With DFT (PBE), we obtain for K2Rb2PCl [R-3m] a cell parameter a of 5.852 Å, a c of 25.99 Å, a crystal density of 2.040 g/cm3 and a mean distance to the closest neighbouring atom of 3.278 Å. With DFT (PBE), we obtain for CuPt3 [Pmmm] a cell parameter a of 2.764 Å, a lattice parameter b of 3.907 Å, a c of 5.483 Å, a crystal density of 18.19 g/cm3 and a mean distance to the closest neighbouring atom of 2.709 Å. Calculations on MgZn2S3 [P3m1] with DFT-LDA yield a cell parameter a of 3.800 Å, a c of 9.371 Å, a crystal density of 3.560 g/cm3, a mean distance to the closest neighbouring atom of 2.307 Å, a minimum first-shell distance around Zn of 2.288 Å and a first-shell Zn bond distance (max.) of 2.316 Å. Calculations on HgCdPBr [Pmm2] (at a pressure of 6 GPa) with DFT (PBEsol) yield a cell parameter a of 4.392 Å, a lattice parameter b of 4.448 Å, a c of 5.210 Å, a crystal density of 6.914 g/cm3, a mean distance to the closest neighbouring atom of 2.470 Å and a minimum first-shell distance around Cd of 2.427 Å. Experimentally, Sc2Si2O7 (C2/m) has a = 6.505, b = 8.501, c = 4.68 Å (295 K, powder X-ray diffraction, on the paper's own axes). Experimentally, unstrained Sc2Si2O7 (thortveitite, C2/m) has a density of 3.3 g/cm³. With DFT (PBE), we obtain for thortveitite-type Sc2Si2O7 (biaxially strained by +2% in the (001) plane) a cell parameter a of 6.684 Å, a lattice parameter b of 8.750 Å, a c of 4.655 Å, a crystal density of 3.239 g/cm3, a mean distance to the closest neighbouring atom of 1.730 Å and a minimum first-shell distance around Si of 1.632 Å. Calculations on GaInAsSb [Pm] (biaxially strained by -1.5% in the (010) plane) with DFT (PBEsol) yield a cell parameter a of 7.361 Å, a lattice parameter b of 4.366 Å, a c of 10.41 Å, a crystal density of 5.675 g/cm3, a mean distance to the closest neighbouring atom of 2.540 Å and a minimum first-shell distance around As of 2.432 Å. With PBE+D3(BJ), we obtain for Mo3WS8 [Pmm2] (biaxially strained by -1% in the (010) plane) a cell parameter a of 3.119 Å, a lattice parameter b of 12.13 Å, a c of 5.403 Å, a crystal density of 5.916 g/cm3, a mean distance to the closest neighbouring atom of 2.394 Å and a minimum first-shell distance around W of 2.394 Å. With DFT (r2SCAN), we obtain for MoW7 [P-4m2] (under uniaxial strain of +2% in the [110] direction) a cell parameter a of 5.090 Å, a c of 5.029 Å, a crystal density of 17.63 g/cm3, a mean distance to the closest neighbouring atom of 2.602 Å, a minimum first-shell distance around Mo of 2.515 Å and a first-shell Mo bond distance (max.) of 3.140 Å. Calculations on MoW [Cmmm] (biaxially strained by -1% in the (010) plane) with DFT (PBE) yield a cell parameter a of 3.139 Å, a lattice parameter b of 4.534 Å, a c of 4.447 Å, a crystal density of 14.68 g/cm3, a mean distance to the closest neighbouring atom of 2.722 Å and a minimum first-shell distance around W of 2.722 Å. Experiment gives unstrained TiHfO4 (Pbcn) a density of 7.21 g/cm³. Calculations on TiHfO4 [P2/c] (biaxially strained by +1.6% in the (001) plane) with DFT (PBE) yield a cell parameter a of 4.862 Å, a lattice parameter b of 5.711 Å, a c of 5.017 Å, a crystal density of 6.926 g/cm3, a mean distance to the closest neighbouring atom of 1.946 Å and a minimum first-shell distance around Hf of 2.042 Å. Experimentally, unstrained Mg3Sb2 (La2O3 type, P-3m1) has a = 4.582, c = 7.243 Å (alpha form). Experimentally, unstrained Mg3Sb2 (P-3m1) has a density of 4.09 g/cm³. With DFT (r2SCAN), we obtain for Mg3Sb2 [P-3m1] (-2.25% biaxial strain in the (0001) plane) a cell parameter a of 4.465 Å, a c of 7.325 Å, a crystal density of 4.155 g/cm3, a mean distance to the closest neighbouring atom of 2.838 Å, a minimum first-shell distance around Sb of 2.780 Å and a first-shell Sb bond distance (max.) of 3.070 Å. Calculations on WSnO5 [I4mm] (at a pressure of 1.5 GPa) with DFT (PBE) yield a cell parameter a of 5.317 Å, a c of 9.251 Å, a crystal density of 4.858 g/cm3, a mean distance to the closest neighbouring atom of 1.860 Å, a minimum first-shell distance around O of 1.790 Å and a first-shell O bond distance (max.) of 2.009 Å. Calculations on FeCr10Sb6 [P-31m] with DFT (PBE) yield a cell parameter a of 7.935 Å and a c of 5.440 Å. Calculations on a sheet of YCl3 with DFT (PBEsol) yield a cell parameter a of 6.848 Å, a mean distance to the closest neighbouring atom of 2.626 Å and a geometric thickness (center to center of the outermost atoms) of 2.976 Å. Experimentally, unstrained AlNb2C (MAX phase, P63/mmc) has a = 3.1, c = 13.8 Å. Experimentally, unstrained AlNb2C (P63/mmc) has a density of 6.34 g/cm³ (polycrystal). With DFT (PBE), we obtain for AlNb2C MAX phase [P63/mmc] (biaxially strained by +0.75% in the (0001) plane) a cell parameter a of 3.139 Å, a c of 13.85 Å, a crystal density of 6.317 g/cm3, a mean distance to the closest neighbouring atom of 2.362 Å, a minimum first-shell distance around Nb of 2.191 Å and a first-shell Nb bond distance (max.) of 2.191 Å. With DFT (PBE), we obtain for NbHf5C3N3 [P3m1] (biaxially strained by +1% in the (0001) plane) a cell parameter a of 3.265 Å, a c of 15.71 Å, a crystal density of 12.17 g/cm3, a mean distance to the closest neighbouring atom of 2.285 Å, a minimum first-shell distance around N of 2.283 Å and a first-shell N bond distance (max.) of 2.328 Å.